First-principles data

Formula  Space group  Case  Theory  Remark  Result  experiment
Cr1 F6 Sr1 (11-20) surface  R-3m  slab thickness = 10.7 Å  MACE-MPA-0 (machine-learned potential)  -  surface energy γ 0.01 J m⁻²  -
AuCuAl  Ama2  In substituting for Au, 1 in 12  HSE12s  -  mean density of states in a window of roughly ±0.4 eV centred on EF 0.207 states/eV per atom  -
Al3 Mn1 Si2 Y3  P-62m  -  DFT (PBEsol)  not the ground state  total magnetic moment per atom 0.20 μB/atom  -
As1 Cr2 (001) surface  P4/nmm  slab thickness = 18.7 Å  DFT (PBEsol)  doubtful  total magnetic moment per atom 0.35 μB/atom  -
Ba1 Ga1 Pd2 (11-20) surface  R-3m  slab thickness = 8.8 Å  r2SCAN meta-GGA  doubtful  mean density of states in a window of roughly ±0.2 eV centred on EF 0.510 states/eV per atom  -
NaO3Cl  P213  -  MACE-MPA-0 (machine-learned potential)  -  V/N 15.1 Å³ per atom  volume = 14.24 Å³/atom (diffraction)
Fe3 Ir1  R-3m  -  SevenNet-l3i5 (machine-learned potential)  -  Voigt–Reuss–Hill shear modulus 51.68 GPa; VRH Young's modulus 144.5 GPa; second-order elastic constant C11 370.7 GPa; second-order elastic constant C12 165.4 GPa; second-order elastic constant C13 144.6 GPa; second-order elastic constant C33 484.6 GPa  -
ordered Cs0.5K0.5HfTe2  Pm  -  DFT (PBEsol)  -  V/N 31.4 Å³ per atom  -
ordered In2S1.5Se1.5  Pm  2D slab, 2L  PBEsol+D3  doubtful  IP 4.58 eV  -
H1 Se2 V1  R3m  -  rev-vdW-DF2  -  strong optical absorption onset E_onset at 10 μm⁻¹ 1.635 eV; reflectivity at 589 nm 49.66 %; optical constant n at 589 nm 5.043; extinction coefficient at 589 nm 1.885; optical constant n at 193 nm 1.183; extinction coefficient at 193 nm 1.550  -
NbPt7  C2/m  neutral Nb-on-Pt antisite (next to 12 Pt), 32-atom cell  optB88-vdW  -  mean density of states in a window of roughly ±0.4 eV centred on EF 0.725 states/eV per atom  -
Ir2 Ta1 (010) surface  Cmmm  slab thickness = 6.0 Å  DFT (PBEsol)  -  mean density of states in a window of roughly ±0.2 eV centred on EF 1.012 states/eV per atom  -
Al1 Ni1 Ru1 Ti1  F-43m  neutral Al-on-Ni antisite defect, 32 atoms/cell  r2SCAN meta-GGA  -  mean density of states in a window of roughly ±0.4 eV centred on EF 0.650 states/eV per atom  -
Sc3RuGa2Al3  P-62m  -  DFT (PBEsol)  -  calculated VBM–CBM gap 0.00 eV  -
Co6 Hf1 Zn5  -  slab model of the (010) surface, ~12 Å slab cut parallel to the {110} planes of the cubic parent structure  DFT (PBEsol)  -  mean density of states in a window of roughly ±0.2 eV centred on EF 1.319 states/eV per atom  -
Ge1 Ni2  P6_3/mmc  Sb dopant on a Ge site, substitution level 1/12  r2SCAN meta-GGA  -  mean density of states in a window of roughly ±0.4 eV centred on EF 0.558 states/eV per atom  -